DFT results

Formula; Symmetry; Case; Theory; Remark; Result; experimental value
GdSiO; R-3m; -; AM05+U+SOC; -; "largest spin moment on one atom 6.825 μB; largest orbital moment on one atom, in size 0.009 μB"; -
MgMnF6; Fm-3m; spins 90° spiral; HSE12; -; largest spin moment on one atom 2.520 μB; -
CaGdIrPt; Amm2; -; DFT-PBEsol; -; largest spin moment on one atom 6.792 μB; -
Li2InNiF8; Cmmm; at 3 GPa; DFT (r2SCAN); -; largest spin moment on one atom 0.899 μB; -
CoIr9Ru2; P4/mmm; -1% biaxial strain in the (100) plane; DFT-PBEsol; doubtful; largest spin moment on one atom 0.460 μB; -
As2La2MnS2Zn; P-4m2; +1% biaxial strain in the (100) plane, other dimensions held; hybrid DFT (HSE06); -; largest spin moment on one atom 4.253 μB; -
PbPr2Sc2O7; I4/mmm; -; DFT (r2SCAN); -; largest spin moment on one atom 1.812 μB; -
hexagonal dirubidium hexafluoromanganate; -; spins alternating (0001) planes; LDA+U; -; largest spin moment on one atom 2.877 μB; -
copper(II) metaarsenite; P42/mbc; +1.5% biaxial strain in the (110) plane, other dimensions held; rev-vdW-DF2; -; "largest spin moment on one atom 0.609 μB; energy relative to the unstrained cell 2.060 meV/atom; mean in-plane stress, positive in tension 1.653 GPa"; -
NpBr4; I41/amd; -; hybrid DFT (HSE06); -; largest spin moment on one atom 3.017 μB; -
As2CsO7V; C2; -; vdW-DF-cx; -; largest spin moment on one atom 1.802 μB; -
CrCuO3SSr2; Pmmn; spins parallel; DFT (r2SCAN); -; largest spin moment on one atom 2.654 μB; -
BiMn2Na3O6; C2; -; mBJ; -; largest spin moment on one atom 3.567 μB; -
cubic PbVO3; Pm-3m; -; DFT-PBEsol; doubtful; largest spin moment on one atom 0.347 μB; -
Co2O4PdSi; Fmm2; +1.5% biaxial strain in the (001) plane; hybrid DFT (HSE06); -; largest spin moment on one atom 2.639 μB; -
Cu2FeGeSe4; Pmn21; -; GAM; not the ground state; largest spin moment on one atom 3.298 μB; -
CsI5NiRb; Imm2; -; WC; -; largest spin moment on one atom 0.680 μB; -
Ca2MnSe3; Cmcm; spins ferromagnetic; HSE12s; -; largest spin moment on one atom 4.495 μB; -
MnSe4TeZn4; I-4; -; DFT-PBEsol; -; "largest spin moment on one atom 4.189 μB; magnetocrystalline anisotropy (positive for an easy axis) 0.000 meV/atom; magnetocrystalline anisotropy per volume (positive for an easy axis) 0.001 MJ/m³; orbital moment of the most magnetic element 0.013 μB"; -
LaO6V2; C2/m; +3% biaxial strain in the (010) plane; DFT-PBEsol; -; "largest spin moment on one atom 0.356 μB; energy relative to the unstrained cell 5.494 meV/atom; mean in-plane stress, positive in tension 2.054 GPa"; -
F6SrV; R-3m; spins ferromagnetic; DFT (r2SCAN); -; largest spin moment on one atom 0.964 μB; -
MnO6Sr2W; P21/c; +0.8% biaxial strain in the (100) plane; hybrid DFT (HSE06); not the ground state; "largest spin moment on one atom 4.418 μB; energy relative to the unstrained cell 1.226 meV/atom; mean in-plane stress, positive in tension 1.897 GPa"; unstrained MnO6Sr2W (P21/c): ordered moment 4.54 μB (for Mn, 2.4 K, neutron powder diffraction)
OsS2Br12; C2/m; at 1.5 GPa; rVV10; -; largest spin moment on one atom 1.187 μB; -